Computed values

ordered Sn0.5Ge0.5 in P6_3/mmc by GFN1-xTB (tight binding) (remark: doubtful: it relaxed to a cell whose proportions differ from the given one's by over 8%) => G_Hill 30.38 GPa, VRH-averaged elastic modulus E 82.61 GPa, ΔE (vs. P-3m1 phase) -239.8 meV atom⁻¹, VRH Poisson's ratio 0.360, longitudinal acoustic velocity (polycrystalline average) 4.315 km/s, vt (polycrystal) 2.020 km/s
ordered CdSe0.75Te0.25 in P3m1 by SevenNet-l3i5 (machine-learned potential) => G_Hill 12.32 GPa, VRH-averaged elastic modulus E 33.53 GPa, single-crystal elastic constant C11 56.94 GPa, single-crystal elastic constant C12 34.87 GPa, single-crystal elastic constant C13 27.89 GPa, single-crystal elastic constant C33 66.72 GPa
ordered Ge0.875Si0.125 in P3m1 by PBE => G_Hill 45.59 GPa, VRH-averaged elastic modulus E 109.6 GPa, single-crystal elastic constant C11 127.2 GPa, single-crystal elastic constant C12 32.62 GPa, single-crystal elastic constant C13 23.42 GPa, single-crystal elastic constant C33 137.4 GPa
Li3In in Fm-3m by PET-MAD-S 1.6 (machine-learned potential) => G_Hill 9.72 GPa, VRH-averaged elastic modulus E 25.73 GPa, single-crystal elastic constant C11 27.36 GPa, single-crystal elastic constant C12 22.78 GPa, single-crystal elastic constant C44 22.59 GPa, VRH Poisson's ratio 0.324
CdTi2SnO6 in R3 by SevenNet-0 (machine-learned potential) => G_Hill 24.76 GPa, VRH-averaged elastic modulus E 68.10 GPa, single-crystal elastic constant C11 207.9 GPa, single-crystal elastic constant C12 120.1 GPa, single-crystal elastic constant C13 86.45 GPa, single-crystal elastic constant C33 68.43 GPa
ordered Hf0.5Zr0.5N in Fdd2 by MACE-MPA-0 (machine-learned potential) => G_Hill 147.9 GPa, VRH-averaged elastic modulus E 370.6 GPa, maximum zone-centre phonon frequency ω_max of the modelled cell 611.5 1/cm, energy relative to the ordered P-6m2 structure 4.764 meV atom⁻¹, VRH Poisson's ratio 0.253, longitudinal acoustic velocity (polycrystalline average) 6.571 km/s
zinc-blende GaP in F-43m by GFN1-xTB (tight binding) => G_Hill 38.93 GPa, VRH-averaged elastic modulus E 98.23 GPa, single-crystal elastic constant C11 105.2 GPa, single-crystal elastic constant C12 50.46 GPa, single-crystal elastic constant C44 49.27 GPa, VRH Poisson's ratio 0.262; vs measured: shear modulus 56.5 GPa, Young's modulus 139 GPa (polycrystal, 298 K), C11 142 GPa (cubic, single crystal, 298 K), C12 62.4 GPa, C44 71.6 GPa (cubic, single crystal, 298 K), Poisson's ratio 0.31 (single crystal)
CrSi2 in P6422 by PBE => G_Hill 157.0 GPa, VRH-averaged elastic modulus E 371.8 GPa, single-crystal elastic constant C11 403.3 GPa, single-crystal elastic constant C12 66.02 GPa, single-crystal elastic constant C13 105.1 GPa; vs measured: shear modulus 147 GPa, Young's modulus 354.6 GPa, C11 372.2 GPa (single crystal), C12 45.3 GPa (single crystal), C13 82.6 GPa (single crystal)
L12-ordered NiPd3 by SevenNet-0 (machine-learned potential) => G_Hill 57.90 GPa, VRH-averaged elastic modulus E 157.8 GPa, single-crystal elastic constant C11 225.9 GPa, single-crystal elastic constant C12 174.2 GPa, single-crystal elastic constant C44 98.49 GPa, VRH Poisson's ratio 0.363
Sc2AlP3 in Immm by PET-OMat-S (machine-learned potential) => G_Hill 58.22 GPa, VRH-averaged elastic modulus E 144.6 GPa
orthorhombic Ba2SiO4 by PBEsol => G_Hill 33.66 GPa, VRH-averaged elastic modulus E 88.34 GPa, VRH Poisson's ratio 0.312, longitudinal acoustic velocity (polycrystalline average) 4.705 km/s, vt (polycrystal) 2.458 km/s
Lu2O3 in P-4m2 by PBEsol => G_Hill 48.44 GPa, VRH-averaged elastic modulus E 128.7 GPa, single-crystal elastic constant C11 205.8 GPa, single-crystal elastic constant C12 125.6 GPa, single-crystal elastic constant C13 58.05 GPa; vs measured: Lu2O3 (Ia-3): Young's modulus 204 GPa; Lu2O3 (Mn2O3 type, Ia-3): shear modulus 69.31 GPa (polycrystal, 293 K, 96% dense, resonance)
Ga3PAsSb in P3m1 by PET-OMat-S (machine-learned potential) => G_Hill 33.79 GPa, VRH-averaged elastic modulus E 84.14 GPa, single-crystal elastic constant C11 102.8 GPa, single-crystal elastic constant C12 30.73 GPa, single-crystal elastic constant C13 28.76 GPa, single-crystal elastic constant C33 113.1 GPa
VFeSb in F-43m, on the lattice of NbFeSb by PBE => G_Hill 41.59 GPa, VRH-averaged elastic modulus E 110.4 GPa, single-crystal elastic constant C11 204.1 GPa, single-crystal elastic constant C12 57.61 GPa, single-crystal elastic constant C44 27.95 GPa
ScGaAlN3 in Cc by SevenNet-0+D3(BJ) (machine-learned potential) => G_Hill 68.41 GPa, VRH-averaged elastic modulus E 181.6 GPa, VRH Poisson's ratio 0.328, longitudinal acoustic velocity (polycrystalline average) 7.903 km/s, vt (polycrystal) 4.003 km/s, Debye temperature from elastic constants 585.0 K
BaCuCoAs2 in F222 by SevenNet-l3i5 (machine-learned potential) => G_Hill 17.87 GPa, VRH-averaged elastic modulus E 48.64 GPa, VRH Poisson's ratio 0.361, longitudinal acoustic velocity (polycrystalline average) 3.525 km/s, vt (polycrystal) 1.646 km/s, Debye temperature from elastic constants 201.2 K